DFT results

trigonal AlSBr in #156 | HSE06+D3 | volume 25.5 Å³ per atom
ScTaO4 in Pnc2 | HSE | volume 11.7 Å³ per atom
NiW8 in I4/mmm | MACE-MPA-0 (machine-learned potential) | volume 15.6 Å³ per atom
triclinic C15H10O2 in #2, at 2 GPa | r2SCAN+D3(BJ) | volume 8.3 Å³ per atom; vs measured: C15H10O2 (P-1) at ambient pressure: volume 9.78 Å³/atom (296 K, diffraction)
cubic MnIn12 in #204, at 2 GPa | r²SCAN | volume 24.1 Å³ per atom
WSSe in P3m1 | rev-vdW-DF2 | volume 19.3 Å³ per atom
rhombohedral Sc3C2 in #166, at 10 GPa | GGA-PBEsol | volume 14.5 Å³ per atom
cubic BaGaO3 in #221 | r2SCAN-L | volume 12.9 Å³ per atom